Calculated properties

- LuHfIrZn (P4/nmm, #129): r2SCAN volume 18.8 Å3/atom
- ZrICl2 (Amm2, #38): r2SCAN+rVV10 volume 31.6 Å3/atom
- Rb2CuTaS4 (Fddd, #70): r2SCAN+rVV10 volume 27.3 Å3/atom; vs experimental value: volume = 28.19 Å³/atom (diffraction)
- CdAsO2F (P4/nmm): r2SCAN volume 13.2 Å3/atom
- La2PdSe4 (I-42d, #122): r2SCAN+rVV10 volume 25.6 Å3/atom
- S2I (Pban, #50): r2SCAN+D4 volume 40.5 Å3/atom
- Rb3NiO2(O2)2 (C2/c, #15): r2SCAN+U volume 20.1 Å3/atom
- titanium disulphide (P21/m, #11): PBE volume 17.9 Å3/atom; vs experimental value: TiS2 (C2/m): volume = 39.12 Å³/atom (diffraction)
- Li3Er3Sb4 (I-43d): r2SCAN volume 22.6 Å3/atom
- Cs2MnFeAs2 (P-4m2, #115): r2SCAN+rVV10 volume 27.2 Å3/atom
- LuAuSe2 (C2/m, #12): r2SCAN+rVV10 volume 26.1 Å3/atom
- CsTaSe3 (Pna21, #33): r2SCAN+rVV10 volume 30.2 Å3/atom
- Ba5Cr5O14 (P-3m1, #164): r2SCAN+U volume 14.2 Å3/atom
- Cs2RbLaF6 (P21/c, #14): PBE volume 25.1 Å3/atom
- sodium lanthanum oxide (R-3m, #166): r2SCAN volume 20.1 Å3/atom
- ScNbNi2Sn2 (R3m, #160): r2SCAN volume 18.2 Å3/atom
- titanium monoantimonide (P213, #198): PBEsol volume 19.1 Å3/atom; vs experimental value: TiSb (P63/mmc): volume = 22.91 Å³/atom (diffraction)
- calcium heptafluorotantalate (Cmcm, #63): HSE06 volume 17.6 Å3/atom
- B3AsS6 (R3, #146): r2SCAN volume 28.6 Å3/atom
- YHf2Ir3 (P4/mmm, #123): r2SCAN volume 18.4 Å3/atom
- FeAsP (P2/m, #10): r2SCAN volume 13.8 Å3/atom
- diphosphorus tetrabromide (P-1, #2): r2SCAN+D4 volume 31.6 Å3/atom
- sodium bismuth disulfide (I41/amd, #141): PBE volume 24.0 Å3/atom
- FeZr(BO3)2 (R-3, #148): PBE volume 10.3 Å3/atom